Crystal, Symmetry, Case, Method, Remark, Result, measured
Se2 Tl1 Zr1, P-3m1, -, r2SCAN+rVV10, -, atomic volume 25 Å^3/atom, -
"NV⁻ in diamond with side Ge+Ge at (−2, +2, +2)% strain", -, -, r2SCAN energies of spin-polarised determinants, -, singlet energy relative to the triplet -0.062 eV, -
Ga2 Li1 Ni1, Fm-3m, "(110)-oriented surface, no spin", r2SCAN+rVV10, -, γ_surf 1.1 J/m2, -
Be1 Ge1 Rh2, Fm-3m, -, r²SCAN, -, density 9.77 g cm⁻³; cohesion energy 5.23 eV per atom; electronic density of states at the Fermi level N(EF) 0.279 per eV per atom, -
gallium-doped silicon (1×10¹⁷ cm⁻³) strained by +0.3%, -, -, effective-mass theory with HSE06 parameters and dopant level, -, binding energy (BE) 46.5 meV; rms radius r_rms 2.39 nm, -
NaThPb4, P4/mmm, (001) surface, r2SCAN+rVV10, -, γ_surf 0.6 J/m2, -
Hf1 Zr2, C2/m, (11-2)-oriented surface, r²SCAN, -, WF 3.8 eV, -
TaAu2, P4/nmm, -, r²SCAN, -, atomic volume 18 Å^3/atom, -
"SiC: 4H-SiC with 2 C, 1 F and 1 N added, in charge state +1, structure cb4c1b", -, -, our DFT code (PBEsol), -, total energy change from the initial state -5.05 eV, -
skippenite (Bi2TeSe2), -, (0001)-oriented surface, "HSE06, with the vacuum from r2SCAN+rVV10", -, "IP (HSE06) 5.61 eV; EA (HSE06, most stable surface) 4.58 eV", -
CsCl-type ScRh, -, -, GGA-PBE, -, atomic volume 17 Å^3/atom, volume = 16.45 Å³/atom (diffraction)
Be1 Ra1 Se2, P21/c, -, HSE, -, theoretical VBM–CBM gap 3.3 eV, -
O12 Pb4 Pt1 Zr3, R3c, -, r²SCAN, -, atomic volume 14 Å^3/atom, -
modderite (CoAs), -, -, r²SCAN, -, atomic volume 13 Å^3/atom, volume = 13.52 Å³/atom (diffraction)
Br3 Rb1 Sn1, Pna21, interstitial hydrogen atom (H_i), "the study of a defect (r2SCAN+rVV10, against HSE06's band edges)", -, "formation energy of the defect with the Fermi level at mid-gap, under growth conditions that favour it 1.04 eV; formation energy of H_i⁺ at the VBM 1.67 eV", -
Co1 Sc1 Sn1, Pnma, -, r²SCAN, -, magnetization 0.00 T; abs((N_↑ − N_↓)/(N_↑ + N_↓)) at EF 0.0 %; min(E_non-FM) − EFM -64 meV per magnetic atom, -
NaBa2VO5, P21/m, interstitial O, r²SCAN, -, O–host binding energy for a single guest atom 0.62 eV; relaxation volume of one O interstitial 17.9 Å3; change in total cell magnetisation on addition of one oxygen atom 0.00 μB, -
TaSb, P-6m2, -, r2SCAN+rVV10, -, density 12.09 g cm⁻³; formation energy ΔEcp relative to the most competing phases 221 meV per atom; cohesion energy 5.56 eV per atom; electronic density of states at the Fermi level N(EF) 0.14 per eV per atom, -
vacancy-ordered double perovskite Cs2SnBr6, Fm-3m, "ion: Cs, by: vacancy", the learned potential PET-MAD (on structures that it relaxed and DFT didn't), -, activation energy for Cs vacancy hopping (machine-learned force field) 1.47 eV; Cs vacancy migration barrier for 3D diffusion (machine-learning potential) 1.47 eV, -
threefold-coordinated oxygen vacancy adjacent to Mg in HfO2 at Δμ(O) = −3 eV, -, -, "VASP (HSE06 single points, Freysoldt)", Fermi level 2 eV below the conduction edge, ΔE_form 2.05 eV, -
Ag1 Ba1 Sc1 Te3, Pnma, -, r2SCAN+rVV10, -, atomic volume 31 Å^3/atom, -
K1 Pb1 Pd1, Pnma, (101)-oriented surface, r²SCAN, -, WF 2.3 eV, -
Cu9 Rb2 S6, C2, -, r²SCAN, -, density 5.21 g cm⁻³; formation energy ΔEcp relative to the most competing phases 49 meV per atom; cohesion energy 3.65 eV per atom; electronic density of states at the Fermi level N(EF) 0.39 per eV per atom, -
"GaAs (Be doping 10^17.4/cm³, O doping 10^17.5/cm³, growth temp. 600°C, anion share 0.5)", -, -, our DFT code (r2SCAN), "in holes, at the solubility limit", log₁₀ of the upper limit on doping in cm⁻³ 9.771, -